At the HSE06+D3 level, body-centered cubic Li shows a mean atomic volume of 18.3 Å³/atom. As measured, it has a volume of 21.61 Å³/atom (293 K, diffraction).
At the r²SCAN0 level, LaNi (Cmcm) shows a mean atomic volume of 22.8 Å³/atom.
According to LAK, KI (Fm-3m) has a mean atomic volume of 43.8 Å³/atom. Measurements on KI (Fm-3m) find a volume of 43.78 Å³/atom (diffraction).
According to vdW-DF2, the sodium oxide Na2O2 (P-62m, no. 189) has a mean atomic volume of 12.8 Å³/atom. Measurements on it find a volume of 12.48 Å³/atom (diffraction).
At the MS2 level, tetragonal Ta5Si3 shows a mean atomic volume of 15.6 Å³/atom. Experimentally, it has a volume of 15.76 Å³/atom (diffraction).
According to HSE06+D3, GaSm4SbS9 (Aea2, no. 41) has a mean atomic volume of 21.7 Å³/atom. In the lab, it shows a volume of 22.52 Å³/atom (293 K, diffraction).
According to HSE06, O'3-NiNaO2 has a mean atomic volume of 9.8 Å³/atom. As measured, it has a volume of 9.98 Å³/atom (diffraction).
At the BLYP level, orthorhombic K3SbS4 shows a mean atomic volume of 32.9 Å³/atom. Experimentally, it has a volume of 29.12 Å³/atom (diffraction).
At the rVV10 level, zircon-type YAsO4 shows a mean atomic volume of 13.5 Å³/atom. Measurements on YAsO4 (I41/amd) find a volume of 12.40 Å³/atom (diffraction).
According to r²SCANh, delafossite LaCuO2 (R-3m) has a mean atomic volume of 18.0 Å³/atom. In the lab, it shows a volume of 18.10 Å³/atom (diffraction).
According to LAK, chalcopyrite InCuS2 has a mean atomic volume of 22.3 Å³/atom. In the lab, it shows a volume of 21.20 Å³/atom (diffraction).
According to PBEsol, scheelite-type CaMoO4 (I41/a) has a mean atomic volume of 12.8 Å³/atom. Measurements on it find a volume of 12.99 Å³/atom (298 K, diffraction).
According to HSEsol, PdSn2 (I41/acd) has a mean atomic volume of 21.0 Å³/atom. As measured, it has a volume of 21.37 Å³/atom (diffraction).
According to RPBE, HfAu2 (I4/mmm) has a mean atomic volume of 19.2 Å³/atom.
At the PBE+D3 level, calcite-type CoCO3 (remark: D3 may have made this false) shows a mean atomic volume of 9.3 Å³/atom. Experimentally, CoCO3 (R-3c) has a volume of 9.37 Å³/atom (diffraction).
According to r2SCAN, LaPt (Cmcm) has a mean atomic volume of 25.4 Å³/atom.
According to PBE0, TlSe-type TlS has a mean atomic volume of 27.1 Å³/atom. As measured, it has a volume of 25.76 Å³/atom (diffraction).
According to PBE+D3, Pb7O7BBr3 (C2/c, no. 15) has a mean atomic volume of 21.6 Å³/atom. Experimentally, Pb7O7BBr3 (C2/c) has a volume of 21.17 Å³/atom (293 K, diffraction).
According to r²SCAN+D4, L21 VRu2Si has a mean atomic volume of 12.7 Å³/atom.
At the PBE+U level, wolframite WNiO4 shows a mean atomic volume of 11.2 Å³/atom. In the lab, it shows a volume of 10.65 Å³/atom (diffraction).
At the r²SCANh level, SnGa2GeS6 (Fdd2, no. 43) shows a mean atomic volume of 24.3 Å³/atom. When it is measured, the volume is 23.79 Å³/atom (298 K, diffraction).
According to vdW-DF-cx, 1T-ZrS2 has a mean atomic volume of 22.1 Å³/atom.
At the r²SCAN0 level, AlTa4C3 MAX phase shows a mean atomic volume of 12.6 Å³/atom. In the lab, it shows a volume of 12.64 Å³/atom (293 K, diffraction).
According to r2SCAN, the aluminum titanium nitride AlTi4N3 (P6_3/mmc, no. 194) has a mean atomic volume of 11.2 Å³/atom. In the lab, AlTi4N3 (P63/mmc) shows a volume of 11.33 Å³/atom (diffraction).